PBE0 gives CsInTe2 (C2/c) a lattice constant a of 12.574 Å, a lattice constant b of 12.575 Å, a lattice constant c of 18.300 Å and a cell angle β of 99.87 degrees.
optB86b-vdW predicts that anatase TiO2 has a lattice constant a of 3.794 Å and a lattice constant c of 9.543 Å. Experiment gives it a = 3.782, c = 9.502 Å (anatase, single crystal, diffraction).
LAK gives ScRh3 (Pm-3m, cubic) a lattice constant a of 3.962 Å. Experiment gives ScRh3 (Pm-3m) a = 3.9 Å (Cu3Au type).
vdW-DF3-opt2 predicts that In4(P2S6)3 (P21/c) has a lattice constant a of 6.788 Å, a lattice constant b of 10.552 Å, a lattice constant c of 18.253 Å and a cell angle β of 107.52 degrees.
B3LYP gives MgCr2O4 (Fd-3m) a lattice constant a of 8.386 Å. In the lab, it shows a = 8.333 Å (picrochromite, spinel, 299 K, X-ray diffraction).
vdW-DF3-opt2 gives K2ZnSn2Se6 (P4/ncc, tetragonal) a lattice constant a of 8.123 Å and a lattice constant c of 19.646 Å. In the lab, it shows a = 8.151, c = 19.57 Å (293 K, diffraction).
r2SCAN0 predicts that BiO(IO3) (Pca2_1, orthorhombic) has a lattice constant a of 5.639 Å, a lattice constant b of 11.108 Å and a lattice constant c of 5.726 Å. Experimentally, it has a = 5.658, b = 11.039, c = 5.748 Å (296 K, diffraction, on the paper's own axes).
vdW-DF3-opt2 gives zincblende BeTe a lattice constant a of 5.638 Å. Measurements on it find a = 5.622 Å (zinc blende, 298 K).
HSE06 predicts that η-AuSn4 (Ccce, orthorhombic) has a lattice constant a of 6.487 Å, a lattice constant b of 11.961 Å and a lattice constant c of 6.521 Å. Experiment gives it a = 6.547, b = 11.757, c = 6.496 Å (X-ray diffraction, on the paper's own axes).
rVV10 predicts that LiAlO2 (P4_12_12, tetragonal) has a lattice constant a of 5.213 Å and a lattice constant c of 6.288 Å. Experimentally, it has a = 5.169, c = 6.267 Å (γ).
HSE06 predicts that Mg2GeSe4 (Pnma) has a lattice constant a of 13.536 Å, a lattice constant b of 7.836 Å and a lattice constant c of 6.330 Å.
HSE06 gives alpha-LaC2 a lattice constant a of 3.935 Å and a lattice constant c of 6.559 Å. In experiments on LaC2 (I4/mmm), a = 3.94, c = 6.572 Å (body-centred tetragonal).
BLYP predicts that LaIr3 (R-3m, rhombohedral) has a lattice constant a of 5.510 Å and a lattice constant c of 27.192 Å. In experiments on it, a = 5.32, c = 26.34 Å (rhombohedral PuNi3 type, hexagonal setting, diffraction).
r²SCAN predicts that L12 YPd3 (Pm-3m, cubic) has a lattice constant a of 4.098 Å. When it is measured, a = 4.073 Å (diffraction).
r2SCAN+U predicts that inverse spinel NiFe2O4 (Imma, orthorhombic) has a lattice constant a of 5.931 Å, a lattice constant b of 5.904 Å and a lattice constant c of 8.333 Å.
rev-vdW-DF2 gives TmIn3 (Pm-3m) a lattice constant a of 4.580 Å. In the lab, it shows a = 4.561 Å (diffraction).
MS2 gives Th7Rh3 (P6_3mc, hexagonal) a lattice constant a of 9.884 Å and a lattice constant c of 6.186 Å. In the lab, Th7Rh3 (P63mc) shows a = 10.031, c = 6.287 Å (D102).
r2SCAN0 gives rocksalt PbSe a lattice constant a of 6.157 Å. Measurements on it find a = 6.12 Å (cF8).
vdW-DF-cx predicts that NbSe3 (P2_1/m, monoclinic) has a lattice constant a of 9.986 Å, a lattice constant b of 3.463 Å, a lattice constant c of 15.461 Å and a cell angle β of 108.15 degrees.
revPBE+D3 gives hcp Mg a lattice constant a of 3.115 Å and a lattice constant c of 5.055 Å. In the lab, it shows a = 3.21, c = 5.21 Å (cph).
B3LYP predicts that In (I4/mmm, tetragonal) has a lattice constant a of 3.347 Å and a lattice constant c of 5.249 Å. Experimentally, it has a = 3.251 Å (tetragonal, 298 K, body-centred cell).
MS2 gives spinel Co3S4 a lattice constant a of 9.521 Å. In the lab, Co3S4 (Fd-3m) shows a = 9.43 Å (linnaeite).
BLYP predicts that C15 TaV2 (Fd-3m, cubic) has a lattice constant a of 7.200 Å. Experiment gives it a = 7.16 Å (diffraction).
BEEF-vdW gives tetragonal BiOBr a lattice constant a of 3.981 Å and a lattice constant c of 8.967 Å. As measured, it has a = 3.916, c = 8.077 Å (PbFCl type).